LAK run on LiCS2 (No. 14) finished: calculated smallest direct gap = 0.533 eV
vdW-DF-cx run on hexagonal InN, +1.5% [0001] uniaxial strain (remark: without LO-TO splitting) finished: highest optical phonon frequency at Γ = 535 cm⁻¹; vs expt.: InN (F-43m): highest zone-centre phonon = 457 cm⁻¹ (film, Raman scattering)
PBE+D3(BJ) run on 2H-SnS2, biaxial ε∥ = -3.6%, (0001) plane finished: unit-cell edge length a = 3.535 Å, c-axis lattice parameter = 5.967 Å, calculated density = 4.701 g cm⁻³, average nearest-neighbor distance ⟨dNN⟩ = 2.547 Å, minimum distance from S to its nearest neighbors = 2.547 Å, maximum first-shell S–neighbour separation r_max = 2.547 Å; vs expt.: unstrained SnS2 (2H, P-3m1): a = 3.638 Å; unstrained SnS2 (hexagonal, P-3m1): density = 4.5 g/cm³
DFT (PBEsol) run on BaSrTa2O6 (No. 123), constrained to the BaSrRu2O6 lattice (remark: doubtful) finished: density of electronic states g(E) within roughly 0.2 eV on either side of the Fermi level = 0.222 states/eV per atom